## rhombohedral Tl3AsSe3 (thallium arsenic selenide) [R3m, #160]
DFT-PBE results
volume: 31 Å³/atom
experiment: volume 28.50 Å³/atom (diffraction)

## hexagonal GdRu2 [P6_3/mmc, #194]
LAK results
lattice constant a: 5.432 Å
lattice constant c: 9.018 Å
experiment: a = 5.276, c = 8.904 Å (MgZn2 type (C14))

## chalcopyrite cadmium silicon arsenide
r²SCAN0 results
lattice constant a: 5.886 Å
lattice constant c: 10.889 Å
experiment: a = 5.884, c = 10.882 Å (chalcopyrite, 298 K)

## tetragonal Tl4PbTe3 [I4/mcm, #140]
revPBE+D3 results
lattice constant a: 8.807 Å
lattice constant c: 13.070 Å
experiment: a = 8.856 Å (tetragonal)